First-principles data

Na₂S [P6₃/mmc], under an applied pressure of 2 GPa by GW (G0W0 from PBE) -> theoretical smallest direct gap 3.391 eV
Pb3C2Ge [I-4m2] by PBE -> elastic constant C33 64.43 GPa, elastic constant C44 22.22 GPa
Al₂O₆SrZr [R32], in the BaAl₂ZrO₆ lattice by PBE0@PBE -> theoretical band gap 5.98 eV
ReW₃ [Pm3̄n], -3% equibiaxial strain in (001) by PBEsol -> volume 15.0 Å³/atom
O₂Ti [P4₂/nmc], under an applied pressure of 4 GPa by PBE -> volume 9.9 Å³/atom; vs measured: O2Ti (P42/mnm) at ambient pressure: volume 10.39 Å³/atom (diffraction)
PdSb₂Sn [R3m], [112̄0]–[11̄00] shear strain: +0.75% by PBE -> density of states within about 0.2 eV of the Fermi level 0.402 states/eV per atom, mean Fermi velocity 7.080 10⁵ m/s, energy relative to the unstrained cell 0.053 meV/atom, shear stress 0.074 GPa
Mg2AuIn [Pmm2], +1% biaxial strain in the (010) plane by PET-OMat-S (machine-learned potential) -> volume 21.3 Å³/atom
Li2PtF6 [P42/mnm] by PBEsol (remark: doubtful) -> hole mass (harmonic mean over directions) 4.917 m_e